Calculated properties

At the r²SCAN+rVV10 and HSE06 level, tetragonal Ca₃Cu₂O₄Br₂ [I4/mmm, No. 139] shows an electronic permittivity of 4.21, an ionic permittivity of 5.66, a refractive index of 2.05, a birefringence of 0.200, a reflectance below the gap of 0.119 and an electronic polarisability of 21.3 Å³ per formula unit.

At the r2SCAN meta-GGA level, orthorhombic Ca₅Ga₆O₁₄ [Cmc2₁, No. 36] shows an electronic permittivity of 3.23, an ionic permittivity of 7.26, a refractive index of 1.80, a birefringence of 0.005, a reflectance below the gap of 0.081 and an electronic polarisability of 34.5 Å³ per formula unit.

According to r²SCAN+U and HSE06, BaCo2V2O8 [R-3] has an electronic permittivity of 4.08, an ionic permittivity of 7.00, a refractive index of 2.02, a birefringence of 0.068, a reflectance below the gap of 0.114 and an electronic polarisability of 20.2 Å³ per formula unit.

In the lab, CdP2 (P43212) shows a refractive index of 3.422 (single crystal, at 632.8 nm, in the basal plane, 293 K). In the lab, CdP2 (tetragonal) shows an electronic permittivity of 8.1 (single crystal, in the basal plane, 300 K, infrared reflectivity oscillator fit). At the r2SCAN meta-GGA level, tetragonal cadmium diphosphide [I4₁22, No. 98] shows an electronic permittivity of 9.92, an ionic permittivity of 3.54, a refractive index of 3.15, a birefringence of 0.318, a reflectance below the gap of 0.268 and an electronic polarisability of 12.0 Å³ per formula unit.